According to r²SCAN, CdBe₆S₇ [R3m] has a calculated density of 2.944 g/cm³, an avg. NN distance r_NN of 2.122 Å, an a-axis lattice constant of 3.520 Å, a unit cell dimension c of 61.66 Å and a ⟨d_NN⟩ (Be site, 4-fold coordination) of 2.133 Å.
According to LDA, TiRuTe [F-43m] has a volume of 18.2 Å^3/atom.
At the r²SCAN level, Ga₂BN₂P [Imm2] shows a volume of 11.6 Å^3/atom.
According to r²SCAN+rVV10, NiPdAg2O4 [P2/m] (+1% biaxial strain in the (001) plane) has a strain energy of 1.382 meV atom⁻¹ and a ⟨σ_∥⟩ (tension positive) of 1.788 GPa.
At the r²SCAN level, Cu₂InAlSe₄ [I4̄] shows a volume of 23.0 Å^3/atom.
According to PET-OMat-S (machine-learned potential), LiMoOsAl [F4̄3m] ((001) biaxial strain, ε_∥ = +2.4%, ε_⊥ = 0) (remark: without LO-TO splitting) has a highest optical phonon frequency at Γ of 438 1/cm.
At the WC level, Li₃ClI₂ [Imm2] (-1.5% (001) biaxial strain) shows a calculated energy band gap of 4.10 eV.
According to HSE, BaCdCO₃F₂ [P6₃/m] (in the BaZnCO₃F₂ lattice) has a calculated lowest direct bandgap of 5.709 eV.
At the optPBE-vdW level, Mo₂P₃ [P6̄m2] shows a ΔE_f of -0.53 eV/atom.
According to r²SCAN, La3FeSb [P4mm] has a ΔE_f of -0.49 eV/atom.
At the GGA-PBEsol level, double perovskite Ba₂LuSbO₆ shows a static ε_r of 24.3.
According to GGA-PBEsol, PbGe2 [Imm2] has a N(E) within ~0.2 eV of E_F of 0.144 states/eV per atom, a Hill-averaged shear modulus G_H of 23.83 GPa, a Hill Young's modulus E_H of 61.29 GPa, a Poisson's ratio (Voigt–Reuss–Hill average) of 0.286, a speed of sound (longitudinal, polycrystalline) of 3.406 km s⁻¹ and a v_t (polycrystal) of 1.864 km s⁻¹.
According to HSE, ordered Sn₀.₂₅Ge₀.₃₇₅Si₀.₃₇₅ [Pm] has a volume of 24.4 Å^3/atom.
According to HSE, Mg₂Ga [P4/nmm] (in the Mg₂Si lattice) has a calculated energy band gap of 0.00 eV.
According to LDA, Ti₂GaO [R3m] has a volume of 12.2 Å^3/atom.
According to HISS, InGaAsP [P4̄m2] (ε = +1.5% along [001], all other strain components zero) has a calculated lowest direct bandgap of 1.544 eV, a strain energy of 2.034 meV atom⁻¹ and a stress along the uniaxial loading direction (positive for tension) of 1.811 GPa.
At the GGA-PBEsol level, Si₃CO₈ [C2] shows an a-axis lattice constant of 7.028 Å, a lattice parameter b of 11.16 Å, a unit cell dimension c of 4.651 Å, a calculated density of 2.206 g/cm³, an avg. NN distance r_NN of 1.524 Å and an interaxial angle β in the conventional cell of 112.3 degrees.
According to PET-OMat-S (machine-learned potential), NaBe₄P₃ [R3̄m] has a volume of 14.4 Å^3/atom.
At the HSE level, Au₂ZnAsS₄ [I4̄2m] shows a N(E) within ~0.2 eV of E_F of 0.277 states/eV per atom.
According to r²SCAN, Au₂HPS₄ [P1] (+3% (001) biaxial strain) has a volume of 25.1 Å^3/atom.
According to PET-MAD-S 1.6 (machine-learned potential), HfV5 [P-3m1] has a volume of 14.9 Å^3/atom.
According to r²SCAN, SrLaAuSTe2 [Cmcm] (-0.8% biaxial strain in the (001) plane) (remark: without LO-TO splitting) has a highest optical phonon frequency at Γ of 230 1/cm.
At the SCAN level, AgAlSe2 [R-3m] shows a calculated lowest direct bandgap of 1.741 eV. As measured, AgAlSe2 (I-42d) has a band gap of 2.55 eV.
According to MACE-MPA-0 (machine-learned potential), Sc2SnGeO7 [Cm] has a Debye temperature from elastic constants of 440.8 K.
According to GGA-PBEsol, ZrNb3C2N2 [P3m1] has a minimum optical phonon frequency ω_min at the Γ point (imaginary modes negative) of 87.30 1/cm, a phonon-induced electrical resistivity parallel to the basal plane at 300 K of 40.46 μΩ-cm, a phonon-limited resistivity along the c axis at 300 K of 449.5 μΩ-cm, an electron-phonon coupling constant λ of 0.695 and an electron mean free path at 300 K of 2.361 nm.
At the optB88-vdW level, Ba₂SrCaSb₂ [P4̄m2] shows a ΔE_f of -0.86 eV/atom.
According to r²SCAN+SOC, SrSnPbTe₃ [Imm2] has a volume of 35.2 Å^3/atom.
At the HSE06+D3 level, CClF₃ [Cmc2₁] (under 4 GPa pressure) (remark: without LO-TO splitting) shows a highest optical phonon frequency at Γ of 1212 1/cm.
According to BEEF-vdW, hexagonal Li₃Sb [P6₃/mmc] has a ΔE_f of -0.62 eV/atom.
At the GAM level, SrAu₄ZnIn [I4̄m2] shows a ΔE_f of -0.26 eV/atom.
According to r²SCAN+rVV10, Ge2TiCl8 [C2/m] (remark: without LO-TO splitting) has a highest optical phonon frequency at Γ of 331 1/cm.
According to optPBE-vdW, Ta₂VCo₂Mo [C2/m] has a ΔE_f of -0.14 eV/atom.